γ-TiCu (P4/nmm)
functional: PET-OMat-S (machine-learned potential)
volume: 14.3 Å³/atom
observed: volume = 14.22 Å³/atom (diffraction)

Al2CuTi (Imm2, no. 44), (100) facet, film 4.1 angstroms in thickness
functional: PBE
work function: 4.13 eV